Computed values

With DFT-HSE06, we obtain for γ-Pb₃V₂O₈ a calculated smallest direct gap of 4.36 eV. Calculations on BeGeAsP (Cc, monoclinic) with DFT-HSE06 yield a calculated smallest direct gap of 1.71 eV and a calculated band gap including spin-orbit coupling of 1.31 eV. With r2SCAN+rVV10, we obtain for CdGa4Sb4Se (Cm) a calculated smallest direct gap of 0.52 eV. Calculations on Ba3PtO4 (P4/mbm) with DFT-HSE06 yield a calculated smallest direct gap of 1.30 eV. With DFT-HSE06, we obtain for BaAl2Si2O8 (P-3) a calculated smallest direct gap of 6.89 eV and a calculated band gap including spin-orbit coupling of 6.71 eV. With DFT-HSE06, we obtain for spinel Y2CdS4 (Fd-3m) a calculated smallest direct gap of 2.10 eV and a calculated band gap including spin-orbit coupling of 2.06 eV. With DFT-HSE06, we obtain for Sr₂LaGaO₅ (Fmmm, orthorhombic) a calculated smallest direct gap of 5.06 eV. With DFT-r2SCAN, we obtain for NaNpO4 (Cmmm) a calculated smallest direct gap of 1.28 eV. Calculations on Ba₄Ta₂O₉ (P6̄2m, hexagonal) with DFT-HSE06 yield a calculated smallest direct gap of 5.10 eV, a crystallographic density Dx of 6.74 g/cm³ and an energy above the convex hull of competing phases of 27 meV per atom. With DFT-HSE06, we obtain for Bi2AlS4Br (C2/m) a calculated smallest direct gap of 2.59 eV. With DFT-HSE06, we obtain for Sb₃AsTe₆ (P2₁/m, monoclinic) a calculated smallest direct gap of 0.56 eV and a calculated band gap including spin-orbit coupling of 0.34 eV. Calculations on Li₂PdF₆ (P4₂/mnm, tetragonal) with DFT-HSE06 yield a calculated smallest direct gap of 4.29 eV and a calculated band gap including spin-orbit coupling of 4.29 eV. With DFT-HSE06, we obtain for NaLa(CO₃)₂ (Pmc2₁, orthorhombic) a calculated smallest direct gap of 5.74 eV, a calculated band gap including spin-orbit coupling of 5.74 eV, a crystallographic density Dx of 3.59 g/cm³ and an energy above the convex hull of competing phases of 25 meV per atom. With r2SCAN+rVV10, we obtain for Mg₂SnSiAs₄ (I4̄, tetragonal) a calculated smallest direct gap of 1.58 eV. Calculations on Mg₅CdO₆ (C2/m, monoclinic) with DFT-HSE06 yield a calculated smallest direct gap of 5.01 eV and a calculated band gap including spin-orbit coupling of 4.55 eV. With DFT-r2SCAN, we obtain for GaSb a calculated smallest direct gap of 0.42 eV and a calculated band gap including spin-orbit coupling of 0.20 eV. Experimentally, GaSb (F-43m) has a band gap of 0.81 eV (zincblende, 4 K) and a band gap of 0.73 eV (zinc blende, 300 K, direct).